Calculated properties

crystal  space group  system  expt.  method  result
Li2 S3 Si1  Cmc2_1  -  density 1.97 g/cm³ (equilibrium orthorhombic, calculated from lattice parameters)  DFT (PBE)  volumetric mass density 1.92 g/cm³; ΔE vs. competing phases -52 meV per atom; crystal binding energy relative to isolated atoms 3.90 eV/atom
B4 Be1 C2 N2  P1  -  -  DFT (r2SCAN)  formation energy per atom -0.61 eV/atom
Ba1 Br1 O3 U1  I4mm  -  -  r2SCAN+rVV10  atomic volume 21.2 Å³ per atom
Ca1 Li1 Sb1  Pnma  -  -  hybrid DFT (HSE06)  computed bandgap 1.21 eV
NaTa2NbO6  Immm  no spin  -  DFT (r2SCAN)  atomic volume 11.9 Å³ per atom
Co1 Cr1 P1 Si1  P2_1  -  -  DFT (r2SCAN)  maximum magnetic moment on an individual atom 0.80 μ_B; magnetisation μ_0M 0.00 T; modulus of the electron spin polarization P(E_F) 93 %; min(E_non-FM) − E_FM -25.2 meV per magnetic atom
KRhTe2  R-3m  -  -  hybrid DFT (HSE06)  computed direct band gap 1.34 eV
Hf3 Ir1 Sb3 Zr2  P6_3/mcm  -  -  DFT (PBE)  computed bandgap 0.00 eV
F2 Ge1  P2_13  -  F2 Ge1 (P212121): volume 16.73 Å³/atom (diffraction)  r2SCAN+rVV10  atomic volume 16.5 Å³ per atom
Ag2F  I4/mmm  -  -  DFT (r2SCAN)  net magnetic moment μ 0.00 Bohr magnetons per atom
Cl4 Na2 Pb1  I4/mmm  -  -  r2SCAN+rVV10  relative Pb(s) contribution to the VB-edge states 29 %
NaLa(CO3)2  Pmc21  -  -  DFT (PBE)  volumetric mass density 3.51 g/cm³; ΔE vs. competing phases 20 meV per atom; crystal binding energy relative to isolated atoms 6.11 eV/atom